Computed values

| Compound | Symmetry | System | experimental value | Theory | Result |
|---|---|---|---|---|---|
| KI | Fm-3m | - | formation enthalpy -330 kJ/mol (298 K, thermochemical table) | r²SCAN+rVV10 | formation enthalpy -1.69 eV atom⁻¹ |
| Th4CS3 | Cmmm | - | - | DFT (r2SCAN) | rigidity modulus 57 GPa; Young's modulus E 149 GPa |
| Cu3HfSe4 | P-43m | - | - | DFT (r2SCAN) | formation enthalpy -0.63 eV atom⁻¹ |
| Hf2Zn | I4/mmm | (102) surface | - | DFT (r2SCAN) | work function 4.12 eV |
| Ca5P8 | C2/m | - | - | DFT (r2SCAN) | magnetic moment 0.00 Bohr magnetons per atom |
| Cr3GaN | P-4m2 | - | - | PBEsol+DMFT at 600 K with a fixed double counting | spectral weight on magnetic ions normalised to the total at the poorer edge of the DMFT energy gap, assigned 0 if there is no gap or a broad band sets it 0.00 % |
| Hf5Ge3B | P63/mcm | - | - | DFT (r2SCAN) | mass density 12.00 g/cc; formation energy ΔE_cp relative to the most competing phases 10 meV/atom; cohesive energy per atom 6.32 eV atom⁻¹; DOS at E_F 0.53 per eV per atom |
| AgSn2Te3 | P-3m1 | (0001) face | - | DFT (r2SCAN) | work function 4.85 eV |
| ZrRh3Ge2 | P21/m | double counting: fixed, bands: pbesol, kelvin: 600 | - | PBEsol+DMFT at 600 K with a fixed double counting | spectral weight on magnetic ions normalised to the total at the poorer edge of the DMFT energy gap, assigned 0 if there is no gap or a broad band sets it 0.00 % |
| Eu2ZnGe3 | P63/mmc | - | - | DFT (r2SCAN) | formation enthalpy -0.65 eV atom⁻¹ |
| CoRh2O4 | Fd-3m | - | - | r²SCAN+U | V/N 11.1 Å³/atom |
| MnCo5Ga6 | Immm | - | - | DFT (r2SCAN) | magnetic moment 0.00 Bohr magnetons per atom |